| Crystal | Symmetry | System | Functional | Atomic volume [Å3/atom] | expt. |
|---|---|---|---|---|---|
| WSSe | No. 156 | - | GFN1-xTB (tight binding) | 17.9 | - |
| AuSb4 | Ccce | - | MACE-MPA-0 (machine-learned potential) | 27.3 | - |
| CsW3O9 | P6/mmm | at 10 GPa | PET-OMat-S (machine-learned potential) | 13.9 | - |
| willemite-II Si3N4 | I-43d | -1% uniaxial strain along [111] | r2SCAN meta-GGA | 9.5 | unstrained Si3N4 (P63/m): volume 10.42 Å³/atom (diffraction) |
| MgGeN₂ | No. 14 | - | DFT (PBEsol) | 12.5 | - |
| V2Co21B6 | Fm-3m | - | DFT (PBE) | 9.7 | - |
| tantalum phosphide (TaP) | No. 187 | - | DFT (PBEsol) | 15.5 | - |
| potassium zirconium tungsten oxide (K₂ZrWO₆) | No. 123 | biaxial ε∥ = -2.4%, (100) plane | DFT (PBEsol) | 12.7 | - |
| Ga2Al2Se3S | P3m1 | at 1.5 GPa | PET-OMAD-S+D3(BJ) (machine-learned potential) | 21.6 | - |
| B3N2P | Amm2 | - | PBE+D3(BJ) | 11.0 | - |
| indium aluminum phosphide (In₂AlP₃) | No. 156 | - | r2SCAN+rVV10 | 23.7 | - |
| silver tin bromide (Ag₂SnBr₆) | No. 225 | - | DFT (PBEsol) | 28.7 | - |
| D03 TaW₃ | - | - | MACE-MPA-0 (machine-learned potential) | 16.5 | - |
| SiO₂ | No. 227 | at 1.5 GPa | DFT (PBE) | 17.1 | SiO2 (Fd-3m) at ambient pressure: volume 15.04 Å³/atom (diffraction) |
| Ir₄GeSi₃ | No. 146 | - | MACE-MPA-0 (machine-learned potential) | 13.6 | - |
| cobalt palladium silicide (CoPdSi₄) | No. 166 | -1% uniaxial deformation along [0001] | r2SCAN meta-GGA | 14.0 | - |
| Cu₃TaSe₂S₂ | No. 35 | biaxial ε∥ = +2%, (001) plane | PET-MAD-S 1.6 (machine-learned potential) | 22.5 | - |
| Ir2PdNiGe4 | Pm | - | DFT (PBEsol) | 15.0 | - |
| cobalt arsenide (CoAs) | No. 62 | biaxial ε∥ = -3%, (001) plane | DFT (PBE) | 13.1 | unstrained CoAs (Pnma): volume 13.52 Å³/atom (diffraction) |
| Co₃MnSiO₇ | No. 173 | - | PBE+U | 10.7 | - |
| cubic perovskite LiTaO₃ | - | - | MACE-MPA-0+D3(BJ) (machine-learned potential) | 12.3 | LiTaO3 (R3c): volume 10.57 Å³/atom (293 K, diffraction) |
| InGa2P3 | P63mc | - | DFT (PBE) | 22.7 | - |
| yttrium scandium aluminum nitride (YSc₂AlN₄) | No. 12 | - | PET-OMat-S (machine-learned potential) | 11.7 | - |
| LaAlPb | I41md | - | revTPSS | 27.6 | - |
| Pd | Im-3m | - | PET-OMAD-S (machine-learned potential) | 14.7 | Pd (Fm-3m): volume 14.75 Å³/atom (diffraction) |
| cadmium zinc sulfide (CdZnS₂) | No. 156 | - | PET-MAD-S 1.6 (machine-learned potential) | 22.4 | - |
| CdHgSe2 | P-4m2 | +1% biaxial strain in the (001) plane | Stillinger-Weber (force field) | 28.2 | - |
| Be-Ru-Pt compound Be₂RuPt | No. 123 | - | PW91 | 11.2 | - |
| lithium silver niobium oxide (LiAgNb₂O₆) | No. 146 | biaxial ε∥ = +3.6%, (0001) plane | PET-OMAD-S (machine-learned potential) | 12.6 | - |
| hafnium tungsten oxide (HfWO₅) | No. 107 | - | PET-MAD-S 1.6 (machine-learned potential) | 19.1 | - |
| ScCuSTe | No. 25 | - | r2SCAN meta-GGA | 21.7 | - |
| spinel FeCr₂O₄ | - | biaxial ε∥ = -2%, (001) plane | DFT (PBEsol) | 9.9 | unstrained FeCr2O4 (Fd-3m): volume 10.50 Å³/atom (diffraction) |